HSEsol predicts that a 2D sheet of In1 S2 Sb3 Se3 Te1 (remark: doubtful: it includes the strain energy of another functional's geometry) has a mixing energy relative to isostructural InSb₃Se₃Te₃ and InSb₃Se₃S₃ sheets of 29.64 meV atom⁻¹. LDA predicts that a (101̄0) slab of titanium in P6/mmm, No. 191 (16.7 Å thick film) has an avg. NN distance rNN of 2.630 Å, a film thickness t from the outermost nuclear positions of 15.12 Å and a smallest interatomic separation of 2.548 Å. GGA-PBEsol predicts that the (110) surface of rock-salt LuS in Fm-3m (11.3 Å film) has a surface energy γ of 1.18 J m-2. r²SCAN gives carbon substituting for nitrogen (CN) (next to 6 Zr) in Hf1 N4 Zr3 in Pm3̄m, No. 221 (sublattice concentration 1/32) (remark: doubtful) a substitution energy of 1.61 eV. PBE+D3(BJ) gives a 2D sheet of Janus SnSSe (number of layers: 4) (remark: doubtful) an ionization potential of 6.35 eV. GGA-PBE gives Si8 Ta1 W3 in Fmmm, No. 69 a length of lattice vector a of 6.480 Å, a unit-cell edge length b of 6.482 Å and a cell length c of 15.91 Å. GGA-PBE predicts that a neutral vacant selenium site (VSe) (3-fold site) in Al1 H1 Se2 in Pnma, No. 62 (32-atom simulation cell) has a calculated maximum gap around the Fermi energy of 2.439 eV and a calculated HOMO-LUMO gap of 2.439 eV. In the lab, FeCoNi (alloy, Fm-3m) shows a bulk modulus of 177 GPa (from single-crystal sound velocities). PET-OMat-S (machine-learned potential) predicts that FeCoNi in I4mm has a K0 of 170 GPa. GGA-PBE gives the (11-20) surface of GaAl3AsSb3 in R3m (4.3 Å film) an ionization potential of 5.16 eV. PET-MAD-S 1.6 (machine-learned potential) predicts that Cu1 I1 Mg1 P1 in Pmm2, No. 25 has a polycrystalline shear modulus in the Voigt-Reuss-Hill approximation of 13.15 GPa, an E_VRH of 35.46 GPa and a Poisson's ratio (Hill) of 0.349. PBE+D3(BJ) predicts that V substituting for Sn in WSnSe4 in P-6m2 (1 in 4) has a D(E) averaged from about 0.4 eV below to about 0.4 eV above EF of 0.316 states/eV per atom, a DOS spin polarization near EF of 5.76 %, a net spin magnetic moment per cell of 0.429 μ_B and a largest on-site spin moment of 0.487 μ_B. HSE06@PBE gives a (112̄0) slab of Al2 Ga1 P3 in P3m1, No. 156 (9.6 Å thick film) a calculated lowest direct bandgap of 1.891 eV. GGA-PBE gives the (010) surface of M-YTaO4 in C2/c (16.6 Å film) an ionization potential of 7.08 eV. PBE+D3(BJ) gives a 2D sheet of arsenic triselenide in C2/m, No. 12 (number of layers: 3) a conduction band minimum below the vacuum level of 4.44 eV. GGA-PBEsol gives a neutral Nb-on-Mo antisite in MoNbN2 in P-6m2 (36-atom cell, from the pure elements) (remark: doubtful: it includes the strain energy of another functional's geometry) a formation energy of -2.44 eV. In the lab, bulk CaSb2O6 (layered structure, P-31m) shows a band gap of 3.6 eV. HSE06 gives a (112̄0) slab of PbSb2O6-type calcium metaantimonate (8.0 Å thick film) a calculated band gap Eg of 3.43 eV. GGA-PBEsol predicts that Ag6 Au2 Bi1 Pb6 Sb1 in Amm2, No. 38 (remark: doubtful: the cell and its end members may not have kept one structure) has an Ag₃Pb₃AuSb–Ag₃Pb₃AuBi mixing energy (Pmm2 endmembers as reference) of 2.068 meV atom⁻¹. MACE-MPA-0 (machine-learned potential) gives a (112̄0) slab of Ag1 Co1 Cu2 in P6̄m2, No. 187 (7.8 Å thick film) a surface energy γ of 1.03 J m-2. GGA-PBE predicts that a (001) slab of Ni3 Sb2 Sn2 in C2/m, No. 12 (5.2 Å thick film) has an avg. NN distance rNN of 2.555 Å, a film thickness t from the outermost nuclear positions of 3.050 Å and a smallest interatomic separation of 2.530 Å. PET-MAD-S 1.6 (machine-learned potential) gives N5 Sc4 Y1 in I4/m, No. 87 a K0 of 179 GPa. LDA predicts that a (100) slab of Br1 Cl1 Ti1 in P4/nmm, No. 129 (4.4 Å thick film) has an E_vac − EF of 3.60 eV. EAM (force field) gives Fe1 Ni2 in I4/mmm, No. 139 a K0 of 153 GPa. vdW-DF-cx gives Ni2 Pt1 in P2/m, No. 10 a D(E) averaged from about 0.2 eV below to about 0.2 eV above EF of 1.620 states/eV per atom, a DOS spin polarization near EF of -60.91 % and a largest on-site spin moment of 0.747 μ_B. LDA gives a (110) slab of niobium arsenide in I4₁md, No. 109 (6.1 Å thick film) (remark: doubtful: it includes the strain energy of another functional's geometry) a surface energy γ of 2.24 J m-2. In the lab, RbI (rocksalt, Fm-3m) shows a band gap of 6.1 eV. HSE06 predicts that CsCl-type rubidium iodide in Pm3̄m, No. 221 has a calculated band gap Eg of 4.61 eV. PBE+D3(BJ) predicts that a neutral S vacancy (next to 2 Bi) in BiSb3S3Te3 in Cm (30-atom cell) has a calculated maximum gap around the Fermi energy of 0.238 eV and a calculated HOMO-LUMO gap of 0.154 eV. GGA-PBEsol predicts that a (0001) slab of hexagonal lanthanum oxide in P3̄m1, No. 164 (12.1 Å thick film) has a surface energy γ of 0.77 J m-2. r²SCAN predicts that H2 Li1 Na1 in P4/mmm, No. 123 has an atomic volume of 11.3 Å3/atom. MACE-MPA-0 (machine-learned potential) predicts that Ge2 O6 Sn1 in C2, No. 5 has a polycrystalline shear modulus in the Voigt-Reuss-Hill approximation of 16.67 GPa, an E_VRH of 41.20 GPa, a Poisson's ratio (Hill) of 0.236, a vL (polycrystal) of 3.377 km s⁻¹, an aggregate shear-wave velocity VS of 1.986 km s⁻¹ and a ΘD (elastic) of 261.7 K. SCAN gives a neutral vacant carbon site (VC) (site 4 of 5) in C5 Hf3 Nb1 Ti1 in Cm, No. 8 (30-atom cell, μi = μi(pure element)) (remark: doubtful: it includes the strain energy of another functional's geometry) a formation energy of 1.37 eV. GGA-PBE predicts that a (101̄0) slab of Al2 B3 Ga1 N3 P3 in P31m, No. 157 (4.8 Å thick film) has an avg. NN distance rNN of 1.692 Å, a film thickness t from the outermost nuclear positions of 3.612 Å and a smallest interatomic separation of 1.407 Å. GGA-PBEsol gives α-quartz germanium dioxide in P3₂21, No. 154 an ω_max(Γ) of the simulation cell of 902.7 cm⁻¹.